DFT results

compound  symmetry  system  measured  method  result
D019 Ti3Ga  P63/mmc  -  -  r²SCAN  density 5.48 g/cm³; decomposition energy ΔEd (compound minus competing phases) -1 meV atom⁻¹; cohesive energy (E_coh) 4.57 eV per atom; DOS at EF 0.60 per eV per atom
rosiaite-type CaSb2O6  -  (0001) facet  -  r²SCAN  adsorption energy E_ads of H2O on a surface metal or metalloid cation -1.20 eV; adsorption energy E_ads of NH3 on a surface metal or metalloid cation -1.09 eV; H2O adsorption energy minus NH3 adsorption energy on a metal/metalloid cation -0.12 eV
hcp Ag  P63/mmc  (0001) surface, slab: large  -  r²SCAN  ΔE_OOH* (r2SCAN) 3.86 eV
Ag2HgI2  C2/m  -  -  optB86b-vdW  magnetic moment 0.00 Bohr magnetons per atom
In6ReO12  R-3  -  -  HSE  magnetic moment 0.00 Bohr magnetons per atom
Y2Ru5Ga9  I4/mmm  -  -  r²SCAN  shear modulus 86 GPa; elastic modulus 216 GPa
ordered Cd0.5Zn0.5Se  P-4m2  start: r²SCAN  Cd0.5Zn0.5Se (alloy, F-43m): band gap 2.1 eV (experimental value quoted from Adachi's 2009 compilation)  G0W0 from r²SCAN  minimum direct gap from r²SCAN-based G₀W₀ 2.16 eV; minimum direct gap minus fundamental gap from G0W0 on top of r2SCAN 0.00 eV
L21 Co2ZnGe  -  (331) facet  -  r²SCAN  E_surf 1.68 J m⁻²
BaSr7Al12O24Se2  R3m  (10-14) surface  -  r²SCAN  E_surf 1.32 J m⁻²
TaSi  Immm  -  -  r²SCAN  magnetic moment 0.00 Bohr magnetons per atom
La6SbBr8  R-3  -  -  r²SCAN+rVV10  atomic volume 32.6 Å^3/atom
Sr3Bi2Te2S4  R-3m  -  -  r²SCAN+rVV10  particle elongation (Gibbs–Wulff construction) 1; flatness of the Wulff construction 3.74; largest {hkl} Wulff area fraction 61 %; average surface energy of the equilibrium crystal shape 0.29 J m⁻²; nanoparticle formation energy (size 5 nm) -1.404 eV per atom; particle sphericity from the Wulff construction 0.67
Cu3AsTe4  P-43m  -  -  r²SCAN  magnetic moment 0.00 Bohr magnetons per atom
rock-salt VN  Fm-3m  -  -  r²SCAN  magnetic moment 0.00 Bohr magnetons per atom
ordered Sc1.5In0.5N  P63/mmc  -  -  r²SCAN  density 5.07 g/cm³; decomposition energy ΔEd (compound minus competing phases) 5 meV atom⁻¹; cohesive energy (E_coh) 5.64 eV per atom; DOS at EF 0.34 per eV per atom
monoclinic Nb6C5  -  -  -  r²SCAN  incompressibility 248 GPa
Co4GaSe8  F-43m  -  -  r²SCAN  theoretical bandgap 0.00 eV
Ni2Si3  P63/mmc  (20-25) facet, spin polarization neglected  -  r²SCAN  work function φ 4.56 eV
Mg6FeO8  Fm-3m  -  -  r²SCAN  magnetic moment 0.27 Bohr magnetons per atom
La7LuTi8Sb8O48  P312  -  -  HSE  theoretical Eg (with SOC) 4.72 eV; density 5.65 g/cm³; decomposition energy ΔEd (compound minus competing phases) 8 meV atom⁻¹
BiSc(BO3)2  R-3  -  -  r²SCAN  incompressibility 151 GPa
alpha-Si3N4  P31c  interstitial N  -  r²SCAN  N binding energy (one added atom) -4.91 eV; effective volume of one added nitrogen atom 10.8 Å³; net spin moment change of the simulation cell after inserting one nitrogen atom 1 Bohr magnetons
Ra4OF6  P42/nmc  -  -  TASK  theoretical TASK band gap indirectness (E_dir − Eg) 0.00 eV
PdZn7Ge8As12P4  P1  -  -  HSE  theoretical bandgap 0.00 eV